Simulation summary

TaVO₅ (Pnma)
functional: r²SCAN
largest atomic spin magnetic moment: 0.000 Bohr magnetons

BaEuTi₂O₆ (I4̄2m)
functional: LDA
largest atomic spin magnetic moment: 6.494 Bohr magnetons

scacchite (MnCl2) (R-3m)
functional: PBE+U
remark: not the ground state
largest atomic spin magnetic moment: 4.671 Bohr magnetons

CuCrSnS4 (Imma), +1.5% shear strain between [100] and [001]
functional: PBEsol+U
largest atomic spin magnetic moment: 3.123 Bohr magnetons

CoCl₂ (P3̄m1)
functional: LDA (VWN)
largest atomic spin magnetic moment: 2.484 Bohr magnetons
lab value: CoCl2 (rhombohedral, R-3m): ordered moment 3.1 μB (for Co, neutron diffraction)

MgFe₃Hg₃O₈ (C2/m)
functional: PBE+U
largest atomic spin magnetic moment: 4.220 Bohr magnetons

LiLa₂RuO₆ (P2₁/c), +0.75% biaxial strain in the (100) plane
functional: PBE
remark: not the ground state
largest atomic spin magnetic moment: 1.910 Bohr magnetons
strain energy Es: 0.620 meV atom⁻¹
mean biaxial stress (tension positive): 1.342 GPa
lab value: unstrained LiLa2RuO6 (P21/c): ordered moment 2.2 μB (powder, for Ru, neutron diffraction)

Cr2F5 (C2/c), -2.25% uniaxial strain along [010], other dimensions held
functional: PBE
largest atomic spin magnetic moment: 3.609 Bohr magnetons
strain energy Es: 3.598 meV atom⁻¹
σ (uniaxial, tension positive): -3.044 GPa
lab value: unstrained Cr2F5 (C2/c): ordered moment 2.66 μB (for Cr, 2 K, neutron powder diffraction)

Sr₄Mg₃NiF₁₆ (Cm)
functional: r²SCAN
largest atomic spin magnetic moment: 1.770 Bohr magnetons

PtCoTaAs3 (Pmc21)
functional: PBE
largest atomic spin magnetic moment: 0.000 Bohr magnetons

Li2CoMn3O8 (R-3m), +3% uniaxial strain along [11-20]
functional: PBE
largest atomic spin magnetic moment: 2.265 Bohr magnetons
strain energy Es: 5.136 meV atom⁻¹
σ (uniaxial, tension positive): 5.690 GPa

wolframite NiWO₄, -2.4% uniaxial strain along [001]
functional: r²SCAN
largest atomic spin magnetic moment: 1.663 Bohr magnetons
strain energy Es: 5.059 meV atom⁻¹
σ (uniaxial, tension positive): -6.071 GPa
lab value: unstrained NiWO4 (P2/c): ordered moment 2.25 μB (single crystal, for Ni, single-crystal neutron diffraction)

cubic LaCoO₃ (Pm3̄m)
functional: HSEsol
remark: doubtful
largest atomic spin magnetic moment: 0.006 Bohr magnetons

La₂FeAlO₆ (Fm3̄m)
functional: r²SCAN
largest atomic spin magnetic moment: 3.903 Bohr magnetons

NaCrSn₂O₆ (C2/c)
functional: r²SCAN
largest atomic spin magnetic moment: 2.910 Bohr magnetons

EuPd₂Ge₂ (P4/nmm), at 8 GPa
functional: PBE
largest atomic spin magnetic moment: 6.461 Bohr magnetons

NaCuVO₄ (P4₃22)
functional: PBE+U
largest atomic spin magnetic moment: 0.560 Bohr magnetons

Rb₂FeP₂O₇ (P4̄2₁m)
functional: r²SCAN
largest atomic spin magnetic moment: 3.630 Bohr magnetons

MoCrSi₂ (P2₁), -2.4% biaxial strain in the (001) plane, other dimensions held
functional: PBEsol
remark: doubtful
largest atomic spin magnetic moment: 0.000 Bohr magnetons
strain energy Es: 26.26 meV atom⁻¹

AgNiAlF₆ (P321)
functional: PBE+U
largest atomic spin magnetic moment: 1.860 Bohr magnetons

gaspéite (NiCO₃)
functional: LAK
largest atomic spin magnetic moment: 1.719 Bohr magnetons
lab value: ordered moment 1.9 μB (for Ni, at 4.5 K, by neutron diffraction, on a powder)

VTiNbO₆ (Cm)
functional: r²SCAN
largest atomic spin magnetic moment: 1.731 Bohr magnetons

Li₃Mn₂NiO₆ (C2/m)
functional: PBE+U
largest atomic spin magnetic moment: 3.580 Bohr magnetons

Ba2Lu2Mn4O11 (Cmmm)
functional: PBE+U
largest atomic spin magnetic moment: 3.850 Bohr magnetons

KCdMn₂F₇ (Imma)
functional: PBE+U
largest atomic spin magnetic moment: 4.670 Bohr magnetons

Mn₂FeP₂O₈ (P2₁/c)
functional: r²SCAN
largest atomic spin magnetic moment: 4.580 Bohr magnetons

LiCuMn₂O₄ (P1̄), -3.6% biaxial strain in the (001) plane, other dimensions held
functional: PBE
largest atomic spin magnetic moment: 3.615 Bohr magnetons
strain energy Es: 23.74 meV atom⁻¹
mean biaxial stress (tension positive): -9.110 GPa

SrCeNiO4 (I4mm)
functional: rVV10
largest atomic spin magnetic moment: 0.592 Bohr magnetons

MnNi₃GaSi (Pmma)
functional: PBE
largest atomic spin magnetic moment: 2.750 Bohr magnetons

LiCoF₄ (P2₁/c), +1% uniaxial strain along [100]
functional: RPBE
remark: not the ground state
largest atomic spin magnetic moment: 3.105 Bohr magnetons
lab value: LiCoF4 (P21/c): ordered moment 3.62 μB (for Co, at 2 K, by neutron diffraction, on a powder)

Ba2SrNi2O5 (Immm)
functional: PBE+U
largest atomic spin magnetic moment: 1.700 Bohr magnetons

MgVPBr (P4/mmm)
functional: revPBE
largest atomic spin magnetic moment: 2.569 Bohr magnetons